Calculated properties

At the HSE06+BSE level, Mg$_{6}$PbO$_{8}$ [Fm$\bar{3}$m] shows a refractive index at λ = 589 nm from the Bethe–Salpeter equation of 1.919.
At the G0W0+BSE level, wurtzite beryllium selenide (+4.5% shear strain between [1-100] and [11-20]) shows a refractive index at λ = 589 nm from the Bethe–Salpeter equation of 2.584.
At the HSE06+BSE level, thortveitite-type yttrium disilicate (+0.75% biaxial strain in the (100) plane) shows a refractive index at λ = 589 nm from the Bethe–Salpeter equation of 1.846. When unstrained Y2Si2O7 (phase not stated) is measured, the refractive index is 1.731 (at 589 nm, least principal value).
At the HSE06+BSE level, Na$_{2}$TaBiO$_{6}$ [R3] (-1.6% biaxial strain in the (10-10) plane) shows a refractive index at λ = 589 nm from the Bethe–Salpeter equation of 2.421.
At the HSE06+BSE level, Ba2LaTaO6 [C2/m] (at 10 GPa) shows a refractive index at λ = 589 nm from the Bethe–Salpeter equation of 2.191.
According to G0W0+BSE, LiNaGa2S4 [I-4] has a refractive index at λ = 589 nm from the Bethe–Salpeter equation of 2.283.
According to HSE06+BSE, Sr$_{5}$ZnO$_{6}$ [C2/m] has a refractive index at λ = 589 nm from the Bethe–Salpeter equation of 2.079.
At the HSE06+BSE level, SnHf2SiO8 [Immm] shows a refractive index at λ = 589 nm from the Bethe–Salpeter equation of 2.033.
At the HSE06+BSE level, CsKCaBrI$_{3}$ [Imm2] shows a refractive index at λ = 589 nm from the Bethe–Salpeter equation of 1.982.
According to HSE06+BSE, MgAl$_{2}$SnO$_{6}$ [R3] (+1.5% biaxial strain in the (0001) plane) has a refractive index at λ = 589 nm from the Bethe–Salpeter equation of 1.925.
At the HSE06+BSE level, barium aluminate (BaAl$_{2}$O$_{4}$) [C2] shows a refractive index at λ = 589 nm from the Bethe–Salpeter equation of 1.799. As measured, BaAl2O4 (P63) has a refractive index of 1.683 (at 589 nm).
According to HSE06+BSE, PbTlFCl2 [P21/m, No. 11] has a refractive index at λ = 589 nm from the Bethe–Salpeter equation of 2.343.
At the HSE06+BSE level, AgAlS2 [P3m1] (-0.8% biaxial strain in the (11-20) plane) shows a refractive index at λ = 589 nm from the Bethe–Salpeter equation of 2.985. Experimentally, unstrained AgAlS2 (chalcopyrite, I-42d) has a refractive index of 2.3.
At the HSE06+BSE level, fluorite-type strontium bromide shows a refractive index at λ = 589 nm from the Bethe–Salpeter equation of 2.005.
According to HSE06+BSE, trigonal yttrium oxysulfide has a refractive index at λ = 589 nm from the Bethe–Salpeter equation of 2.276. Measurements on it find a refractive index of 2.15.
According to HSE06+BSE, AlB$_{2}$N$_{3}$ [Cm] (-1% biaxial strain in the (001) plane) has a refractive index at λ = 589 nm from the Bethe–Salpeter equation of 2.329.
According to HSE06+BSE, wurtzite MgS [P63mc] (started as wurtzite) has a refractive index at λ = 589 nm from the Bethe–Salpeter equation of 2.266. Experimentally, MgS (Fm-3m) has a refractive index of 2.268 (at 589 nm, 298 K).
According to G0W0+BSE, Mg$_{2}$NH [R$\bar{3}$m] has a refractive index at λ = 589 nm from the Bethe–Salpeter equation of 2.398.
According to G0W0+BSE, TlNbO$_{4}$ [P2/c] has a refractive index at λ = 589 nm from the Bethe–Salpeter equation of 2.455.
At the HSE06+BSE level, ordered Sr$_{0.75}$Ca$_{0.25}$O [Cmmm] shows a refractive index at λ = 589 nm from the Bethe–Salpeter equation of 1.986.
At the HSE06+BSE level, Ga2Al3N5 [Imm2] shows a refractive index at λ = 589 nm from the Bethe–Salpeter equation of 2.305.
According to HSE06+BSE, MgGa2GeN4 [I-42m] has a refractive index at λ = 589 nm from the Bethe–Salpeter equation of 2.349.
At the HSE06+BSE level, YAuO$_{2}$ [R$\bar{3}$m] shows a refractive index at λ = 589 nm from the Bethe–Salpeter equation of 2.615.
According to HSE06+BSE, double perovskite Ba$_{2}$ScSbO$_{6}$ has a refractive index at λ = 589 nm from the Bethe–Salpeter equation of 2.147.
According to HSE06+BSE, zinc-blende GaN [F-43m] has a refractive index at λ = 589 nm from the Bethe–Salpeter equation of 2.551. In the lab, it shows a refractive index of 2.3 (zinc blende, infrared).
According to HSE06+BSE, barium zirconate (BaZrO$_{3}$) [I4/mcm] (+1.5% shear strain between [110] and [001]) has a refractive index at λ = 589 nm from the Bethe–Salpeter equation of 2.238.
At the G0W0+BSE level, alpha-strontium metasilicate (+2.4% biaxial strain in the (001) plane) shows a refractive index at λ = 589 nm from the Bethe–Salpeter equation of 1.674. Measurements on unstrained SrSiO3 (C2/c) find a refractive index of 1.634 (at 656 nm, greatest principal value, immersion method).
At the HSE06+BSE level, NaCl-type barium oxide (+1.6% uniaxial strain along [001]) shows a refractive index at λ = 589 nm from the Bethe–Salpeter equation of 2.154. Measurements on unstrained BaO (Fm-3m) find a refractive index of 1.883 (long-wavelength limit, n infinity).
According to HSE06+BSE, beta-gallium oxide [C2/m] has a refractive index at λ = 589 nm from the Bethe–Salpeter equation of 1.975. In the lab, Ga2O3 (C2/m) shows a refractive index of 1.95 (β, at 800 nm, approximate, anisotropy very small).
At the HSE06+BSE level, Mg2Zn3O5 [I4/mmm] (+3% biaxial strain in the (001) plane, other dimensions held) shows a refractive index at λ = 589 nm from the Bethe–Salpeter equation of 2.075.
According to G0W0+BSE, ordered Sr$_{0.75}$Ca$_{0.25}$F$_{2}$ [Pm$\bar{3}$m] has a refractive index at λ = 589 nm from the Bethe–Salpeter equation of 1.514.
At the G0W0+BSE level, GaSnIO$_{6}$ [P312] shows a refractive index at λ = 589 nm from the Bethe–Salpeter equation of 2.505.